With DD-RSH-CAM, we obtain for CsK2Br3 (space group P-3m1) a calculated energy gap of 7.50 eV.
With DFT-LDA, we obtain for K3Ag3AsP (space group R3m) (remark: doubtful: it includes the strain energy of another functional's geometry) an E_mix (ref. K3Ag3P2 and K3Ag3As2, both R-3m) of 0.855 meV/atom.
Calculations on Ge4SSeTe2 (space group R3m) (-0.5% biaxial strain in the (0001) plane) with PET-OMat-S (machine-learned potential) yield a cell volume per atom of 25.3 Å³ per atom.
With r2SCAN meta-GGA, we obtain for Pd2AsTe (space group P-6m2) an enthalpy of formation of -0.30 eV atom⁻¹.
With DFT (PBEsol), we obtain for TaWV2Ge2 (space group P4mm) a cell volume per atom of 14.6 Å³ per atom.
With PET-OMat-S (machine-learned potential), we obtain for Zn2SiO4-III (space group Pnma) (-0.5% biaxial strain in the (010) plane) a cell volume per atom of 12.9 Å³ per atom. Experiment gives unstrained Zn2SiO4 (R-3) a volume of 12.52 Å³/atom (diffraction).
With r²SCAN+D3(BJ)-ATM, we obtain for LuAt3 (space group Cmcm) (on the lattice of LaAt3) a calculated minimum direct energy gap of 1.843 eV.
Calculations on Al2PAs (space group P-4m2) (-1% biaxial strain in the (110) plane) with r2SCAN meta-GGA yield a cell volume per atom of 21.4 Å³ per atom.
Calculations on Cu2CdSiSSe3 (space group Cm) (+1.6% uniaxial strain along [100]) with optB88-vdW+U yield an energy relative to the unstrained structure of 1.090 meV/atom and a tension-positive uniaxial stress of 1.002 GPa.
With MACE-MPA-0 (machine-learned potential), we obtain for Gd3ScO (space group Pm-3m) (remark: not the ground state) an enthalpy of formation of -1.16 eV atom⁻¹.
With rVV10, we obtain for Zr2PtS2Se4 (space group P3m1) an elastic modulus C44 of 13.98 GPa and a polycrystalline Poisson's ratio ν (Hill average) of 0.237.
Calculations on CdZnS2 (space group P3m1) (+2% biaxial strain in the (0001) plane) with r2SCAN meta-GGA yield an energy relative to the unstrained structure of 5.653 meV/atom and a mean in-plane stress (negative in compression) of 2.104 GPa.